AgRhPbS4 in Imma | PBE0-1/3 | calculated energy gap 1.91 eV
molybdenum phosphide (MoP₂) in #12, under biaxial strain of -1.5% in the (001) plane | r2SCAN meta-GGA | calculated energy gap 0.00 eV; vs experimental value: unstrained MoP2 (orthorhombic Cmc21): band gap = 0 eV (metallic, no gap)